DFT results

With r2SCAN, we obtain for CdHgSeTe (Pm) (-0.8% uniaxial strain along [001]) a lattice constant a of 6.372 Å, a lattice constant b of 4.512 Å, a lattice constant c of 8.941 Å, a density of 6.713 g/cm³, a mean distance to the nearest neighbour of 2.716 Å and a shortest distance from Se to its first shell of neighbours of 2.672 Å. When unstrained CdS (cubic, F-43m) is measured, the density is 4.82 g/cm³. When unstrained CdS (zincblende, F-43m) is measured, a = 5.83 Å (300 K). Calculations on cubic CdS (F-43m) (+1% biaxial strain in the (111) plane) with r2SCAN yield a lattice constant a of 5.905 Å, a density of 4.662 g/cm³, a mean distance to the nearest neighbour of 2.553 Å, a shortest distance from S to its first shell of neighbours of 2.553 Å, a longest distance from S to its first shell of neighbours of 2.559 Å and a strain normal to the (111) plane of -0.918 %. Calculations on Pd7Cd (Fm-3m) with r2SCAN yield a lattice constant a of 7.891 Å, a density of 11.59 g/cm³, a mean distance to the nearest neighbour of 2.790 Å, a shortest distance from Pd to its first shell of neighbours of 2.790 Å and a longest distance from Pd to its first shell of neighbours of 2.790 Å. In experiments on unstrained SiO2 (hexagonal), the density is 2650 kg/m³ (298 K). Calculations on SiO2 (P21/c) (-1.6% biaxial strain in the (001) plane) with r2SCAN yield a lattice constant a of 8.406 Å, a lattice constant b of 4.921 Å, a lattice constant c of 9.799 Å, a density of 2.361 g/cm³, a mean distance to the nearest neighbour of 1.611 Å and a shortest distance from Si to its first shell of neighbours of 1.610 Å. With r2SCAN, we obtain for IrRh (R-3m) a lattice constant a of 2.700 Å, a lattice constant c of 13.26 Å, a density of 17.56 g/cm³ and a mean distance to the nearest neighbour of 2.700 Å. In experiments on GaPO4 (C2221), a = 6.967, b = 6.967, c = 6.866 Å (diffraction, on the paper's own axes) and the density is 3.26 g/cm³ (orthorhombic (pseudotetragonal), metastable modification, X-ray density). Calculations on GaPO4 (C222_1) with HSE06 yield a lattice constant a of 7.105 Å, a lattice constant b of 7.130 Å, a lattice constant c of 7.035 Å, a density of 3.069 g/cm³ and a mean distance to the nearest neighbour of 1.578 Å. Experiment gives unstrained PtSn2 (fluorite or antifluorite type, Fm-3m) a = 6.426 Å. With r2SCAN, we obtain for fluorite-type PtSn2 (+1% biaxial strain in the (111) plane) a lattice constant a of 6.503 Å, a density of 10.45 g/cm³, a mean distance to the nearest neighbour of 2.790 Å, a shortest distance from Pt to its first shell of neighbours of 2.790 Å, a longest distance from Pt to its first shell of neighbours of 2.825 Å and a strain normal to the (111) plane of -1.139 %. Calculations on TiMoS2Se2 (P-6m2) with r2SCAN+rVV10 yield a lattice constant a of 3.322 Å, a lattice constant c of 12.52 Å, a density of 5.077 g/cm³ and a mean distance to the nearest neighbour of 2.482 Å. Calculations on Ta5W3 (Cmmm) with r2SCAN yield a lattice constant a of 6.493 Å, a lattice constant b of 9.164 Å, a lattice constant c of 4.596 Å, a density of 17.69 g/cm³ and a mean distance to the nearest neighbour of 2.804 Å. Calculations on CaH4O2Br2 (C2/m) with HSE06 yield a lattice constant a of 9.859 Å, a lattice constant b of 9.244 Å, a lattice constant c of 4.281 Å, a density of 2.223 g/cm³, a mean distance to the nearest neighbour of 1.438 Å and a β of the conventional cell of 115.4 °. Experimentally, InN (wurtzite, P63mc) has a density of 6.88 g/cm³ (300 K). Calculations on rocksalt InN with r2SCAN yield a lattice constant a of 4.662 Å, a density of 8.445 g/cm³, a mean distance to the nearest neighbour of 2.331 Å and a mean distance from N to its 6 nearest neighbours of 2.331 Å. With PBEsol, we obtain for InAl2P3 (Imm2) a lattice constant a of 3.956 Å, a lattice constant b of 11.86 Å, a lattice constant c of 5.598 Å, a density of 3.309 g/cm³, a mean distance to the nearest neighbour of 2.388 Å and a shortest distance from In to its first shell of neighbours of 2.519 Å. Calculations on In3Ga2N4As (R3m) (+0.75% uniaxial strain along [0001]) with r2SCAN yield a lattice constant a of 3.540 Å, a lattice constant c of 44.41 Å, a density of 6.356 g/cm³, a mean distance to the nearest neighbour of 2.090 Å, a shortest distance from N to its first shell of neighbours of 1.921 Å and a longest distance from N to its first shell of neighbours of 2.188 Å. Calculations on ScRuGa (Imma) with r2SCAN yield a lattice constant a of 5.208 Å, a lattice constant b of 5.486 Å, a lattice constant c of 6.868 Å, a density of 7.303 g/cm³ and a mean distance to the nearest neighbour of 2.646 Å. Calculations on Ti3Pt2PdZn2Al (Amm2) with r2SCAN yield a lattice constant a of 2.823 Å, a lattice constant b of 12.89 Å, a lattice constant c of 7.419 Å, a density of 9.813 g/cm³ and a mean distance to the nearest neighbour of 2.639 Å. With r2SCAN, we obtain for ZrCoNi4 (F-43m) (at 2.5 GPa) a lattice constant a of 6.644 Å, a density of 8.719 g/cm³, a mean distance to the nearest neighbour of 2.470 Å and a mean distance from the Co site to its 16 nearest neighbours of 2.783 Å.